First-principles data

- V11CrB8 (P2/m): PBE volume 9.8 Å³ per atom
- NaMgAs (P4/nmm), (001) in-plane biaxial strain of +1.2%: PBE+D3(BJ) (remark: without LO-TO splitting) highest zone-center phonon 328 cm⁻¹
- CoSO4 (Cmcm), (100) in-plane biaxial strain of +1.2%: SevenNet-0 (machine-learned potential) volume 11.7 Å³ per atom; vs experiment: unstrained CoSO4 (Pnma): volume 11.45 Å³/atom (diffraction)
- PbTiO3, 2D sheet: LDA (remark: doubtful) electron affinity 2.44 eV
- Sr2FeSnO6 (P4/mmm): MACE-MPA-0 (machine-learned potential) volume 13.0 Å³ per atom
- Fe2LuSi2 (I4/mmm): PBEsol density 8.107 g/cm³, mean distance to the nearest neighbour 2.387 Å, lattice constant a 3.873 Å, lattice constant c 9.361 Å, mean distance from the Lu site to its 16 nearest neighbours 3.020 Å; vs experiment: a = 3.875, c = 9.869 Å (powder X-ray diffraction)
- HgZnTe2 (R3m), +1.2% biaxial strain in the (11-20) plane: PBE lattice constant a 4.567 Å, lattice constant c 22.55 Å, density 6.445 g/cm³, mean distance to the nearest neighbour 2.745 Å, shortest distance from Hg to its first shell of neighbours 2.851 Å, longest distance from Hg to its first shell of neighbours 2.873 Å
- Cs2Sn2Cl3Br3 (P4mm): PET-OMAD-S+D3(BJ) (machine-learned potential) bulk modulus 24 GPa
- SiCl3 (C2/m), [010]–[100] shear strain: +4.5%: MACE-MPA-0+D3(BJ) (machine-learned potential) lowest optical phonon at the zone centre (negative if imaginary) 29.02 cm⁻¹
- CoCu5Sn6 (R-3), +3% biaxial strain in (0001), no Poisson relaxation: PBE density of states within about 0.4 eV of the Fermi level 0.517 states/eV per atom, energy relative to the unstrained cell 17.45 meV/atom, mean in-plane stress, positive in tension 4.971 GPa
- Mo2F5 (C2/c): PBE (remark: not the ground state) largest spin moment on one atom 3.603 μB
- V2NbTa2C5 (Immm), +2.4% uniaxial strain along [010]: PBEsol density of states within about 0.2 eV of the Fermi level 0.470 states/eV per atom
- RbLaS2 (R-3m), (0001) in-plane biaxial strain of +2%: PET-OMat-S (machine-learned potential) energy relative to the unstrained cell 6.164 meV/atom, mean in-plane stress, positive in tension 1.560 GPa
- Tl3AsSe3 (R3m): SCAN volume 29.9 Å³ per atom; vs experiment: volume 28.50 Å³/atom (diffraction)
- Co2TiAl4 (Cm), uniaxially strained by -1.5% along [001]: LDA volume 12.7 Å³ per atom
- W4Se3Te5 (Pm): rev-vdW-DF2 density 9.444 g/cm³, mean distance to the nearest neighbour 2.630 Å, lattice constant a 5.966 Å, lattice constant b 3.447 Å, lattice constant c 13.77 Å, β of the conventional cell 90.02 °
- Ru3IrO8 (C2/m), -0.75% biaxial strain in the (001) plane: revTPSS density of states within about 0.4 eV of the Fermi level 0.512 states/eV per atom
- NbWS4 (P-6m2): PET-MAD-S 1.6 (machine-learned potential) (remark: doubtful: it includes the strain energy of another functional's geometry) formation energy -1.07 eV per atom
- TaVO5 (P2_1/m), P = 6 GPa: HSE06 calculated smallest direct gap 3.203 eV
- MgZnO2 (P3m1), +2% uniaxial strain along [0001]: HSE03 calculated smallest direct gap 3.006 eV; vs experiment: MgZnO2 (alloy, P63mc): band gap 4.5 eV (film)
- SrNi2Al2O6 (I4/mcm): r2SCAN magnetic moment 0.00 μB per atom
- SnGeO4 (Cmmm), uniaxial strain ∥ [100]: +1.5%, transverse dimensions constant: AM05 lowest optical phonon at the zone centre (negative if imaginary) 72.08 cm⁻¹
- Ag3In3AuSb (Pmm2): PBE density of states within about 0.2 eV of the Fermi level 0.341 states/eV per atom
- Li2GeMoS6 (R-3): PET-MAD-S 1.6 (machine-learned potential) (remark: without LO-TO splitting) highest zone-center phonon 390 cm⁻¹